DFT results

BEEF-vdW run on GaIn3N4 in Pmn21 finished: volume = 15 Å³/atom
PET-OMAD-S (machine-learned potential) run on CsI2 in C2/m, +1% biaxial strain in the (100) plane finished: volume = 52 Å³/atom
r2SCAN run on CdPb3S2Se2 in R3m, -3% uniaxial strain along [11-20] finished: volume = 26 Å³/atom
r2SCAN-L run on B2 CoFe in Pm-3m, -1.2% biaxial strain in the (110) plane finished: volume = 11 Å³/atom [experiment: unstrained CoFe (Pm-3m): volume = 11.66 Å³/atom (diffraction)]
PBEsol run on Mg2CoAg in P4/mmm finished: density of states within about 0.2 eV of the Fermi level = 0.709 states/eV per atom, mean Fermi velocity = 3.543 10⁵ m/s, shear modulus (Hill average) = 37.18 GPa, Young's modulus (Hill average) = 97.46 GPa, elastic constant C11 = 129.4 GPa, elastic constant C12 = 60.45 GPa
PBEsol run on F4La2SrTe2 in I4/mmm finished: volume = 20 Å³/atom
mTASK run on BGa3Sb4 in R3m finished: density of states within about 0.2 eV of the Fermi level = 0.025 states/eV per atom
MS-B86bl run on AlGeO3 in P-31m finished: computed smallest direct gap = 3.634 eV
PET-OMat-S (machine-learned potential) run on HfHg3Ti2 in P4/mmm finished: volume = 20 Å³/atom
r2SCAN run on As2BaCu in Cmcm, on the lattice of BaPdAs2 (remark: without LO-TO splitting) finished: highest zone-center phonon = 176 cm-1
PBEsol run on InGaB2N4 in Amm2, +3.6% uniaxial strain along [010] finished: energy relative to the unstrained cell = 10.81 meV/atom, uniaxial stress, positive in tension = 9.877 GPa
PBEsol run on Ag2CdSnS2Se2 in Fmm2 finished: volume = 25 Å³/atom
rMS-RPBEl run on B4Ta2Ti in Immm finished: computed band gap = 0.0 eV
WC run on Al2SrZn2 in I4/mmm (remark: without LO-TO splitting) finished: highest zone-center phonon = 265 cm-1
revTPSS run on Mg4SSeTe2 in P3m1 (remark: doubtful: it includes the strain energy of another functional's geometry) finished: formation energy = -1.1 eV/atom
PBEsol run on Ag3BrF4Na2 in Cm (remark: doubtful: the cell and its end members may not have kept one structure) finished: energy of mixing from Ag5F4Br and Na5F4Br in the I4/m structure = 1.801 meV/atom
PBEsol run on AcNaSe2Sr2Te2 in P2/m, +2% uniaxial strain along [010] (remark: without LO-TO splitting) finished: highest zone-center phonon = 171 cm-1
HSE06 run on AsCa4OSb in I4mm finished: computed smallest direct gap = 2.049 eV
PET-MAD-S 1.6 (machine-learned potential) run on Pb3S2Sn2Te3 in Cm (remark: without LO-TO splitting) finished: highest zone-center phonon = 220 cm-1
PBEsol run on Lu4S in R-3m finished: volume = 25 Å³/atom
HSE06 run on MnCd3Te4 in P-43m (remark: not the ground state) finished: volume = 35 Å³/atom
rev-vdW-DF2 run on AlSSi in R-3m, +1.5% biaxial strain in the (0001) plane finished: computed band gap = 1.2 eV
r2SCAN run on FGeLaN2 in Cmcm, -2.4% uniaxial strain along [100], other dimensions held finished: lowest optical phonon at the zone centre (negative if imaginary) = 54.72 cm⁻¹
MACE-MPA-0 (machine-learned potential) run on Pb2GaNbO6 in P4/mmm (remark: without LO-TO splitting) finished: highest zone-center phonon = 672 cm-1
PBEsol run on B4NbTa in Pmma, 2 + 2 superlattice finished: formation energy = -0.8 eV/atom
HSE06+D3(BJ) run on BiSSb3Te5 in Pm, +1.2% uniaxial strain along [001] finished: computed band gap = 0.6 eV
HSE06 run on GeSc2Se4 in R3m finished: computed band gap = 0.5 eV
r2SCAN+SOC run on IrMgNiSc in F-43m, on the lattice of MgScIrRh finished: magnetic moment = 0.0 μB/atom
PET-MAD-S 1.6 (machine-learned potential) run on C4GeSi3Sn2 in P3m1, +1% uniaxial strain along [11-20] finished: energy relative to the unstrained cell = 0.967 meV/atom, uniaxial stress, positive in tension = 2.150 GPa
PBEsol run on HKSe in R3m finished: hole mass (harmonic mean over directions) = 0.753 m_e, elastic constant C11 = 24.50 GPa, elastic constant C12 = 14.28 GPa, elastic constant C13 = 9.15 GPa, elastic constant C33 = 18.16 GPa
r2SCAN run on CCs4N4Si in C2/m finished: lowest optical phonon at the zone centre (negative if imaginary) = 35.50 cm⁻¹, mean electronic relative permittivity = 3.144, long-wavelength refractive index (mean over directions) = 1.773
HSE06 run on RbLiMg3O4 in Cm, on the lattice of RbLiCd3O4 (remark: without LO-TO splitting) finished: highest zone-center phonon = 535 cm-1